HSE predicts that BiPbPd<sub>6</sub> [Amm2, no. 38] (remark: doubtful: it includes the strain energy of another functional's geometry) has a ΔE vs. P4/mmm order of -1.127 meV/atom. r²SCAN gives ordered MnHgS<sub>1.5</sub>Te<sub>0.5</sub> [Pmmm, no. 47] (remark: not the ground state) a mean atomic volume of 21.7 Å^3/atom. r²SCAN predicts that Ge<sub>2</sub>PbTe<sub>4</sub>Tl<sub>2</sub> [C2/m, no. 12] has a harmonic average of the effective mass of holes over crystal directions of 0.335 m_0. PET-OMat-S (machine-learned potential) predicts that CaMn<sub>2</sub>N<sub>3</sub> [Cmcm, no. 63] (remark: without LO-TO splitting) has an ω<sub>max</sub>(Γ) of 769 cm-1. DD-PBE0 predicts that C<sub>7</sub>H<sub>5</sub>P [Pc, no. 7] (cell parameters taken from C<sub>7</sub>H<sub>5</sub>As) has a computed E<sub>g</sub>^dir of 5.558 eV. DFT-LDA predicts that C<sub>6</sub>H<sub>2</sub>F<sub>4</sub>O<sub>2</sub> [P2<sub>1</sub>/c, no. 14] has an effective mass of electrons of 0.73 m_0. MS2 predicts that In<sub>3</sub>N<sub>4</sub>Y [Pm-3m, no. 221] has a mean atomic volume of 13.2 Å^3/atom. r²SCAN predicts that F<sub>6</sub>KRh [R-3, no. 148] has a maximum local spin moment of 1.257 μB. Experimentally, Xe (solid) has a band gap of 9.28 eV (ionization to conduction band bottom). r²SCAN gives xenon [P6<sub>3</sub>/mmc, no. 194] a computed bandgap of 6.96 eV. Measurements on MnP (Pnma) find a saturation moment per atom of 0.6 μB (B31, 2S per Mn from saturation magnetization). GGA-PBEsol gives MnP [Pnma] a total magnetic moment per atom of 0.62 μB per atom. r²SCAN predicts that CoPd5 [R32] (-1% biaxial strain in the (0001) plane) has a N(E) within ~0.2 eV of E<sub>F</sub> of 1.041 states/eV per atom, a spin polarization near the Fermi level of -60.73 %, a maximum local spin moment of 2.369 μB and an average in-plane stress (tensile positive) of -3.324 GPa. PET-OMAD-S (machine-learned potential) gives Cl<sub>6</sub>Rb<sub>2</sub>ScTl [P4/mmm, no. 123] a formation energy per atom of -1.72 eV per atom. r2SCAN+D3(BJ) predicts that Br<sub>3</sub>CdH<sub>3</sub>S [P1, no. 1] (cell parameters taken from H<sub>3</sub>CdSI<sub>3</sub>) has a computed bandgap of 3.21 eV. Experimentally, unstrained ZnS (15-layer polytype, R3m) has a volume of 19.85 Å³/atom (diffraction). GGA-PBEsol predicts that 15R-zinc monosulfide (biaxial ε<sub>∥</sub> = +4.5%, (0001) plane) has a mean atomic volume of 20.4 Å^3/atom. GGA-PBEsol gives ordered ZrVS<sub>3.5</sub>Se<sub>0.5</sub> [Cm, no. 8] (cell parameters taken from Zr<sub>2</sub>Sn<sub>2</sub>S<sub>7</sub>Se) a computed bandgap of 0.00 eV. Measurements on RbAuCl4 (C2/c) find an optical gap of 2.37 eV (layered ABX4 type, monoclinic, powder absorption spectroscopy). HSE gives RbAuCl4 [C2/c] a computed bandgap of 3.22 eV.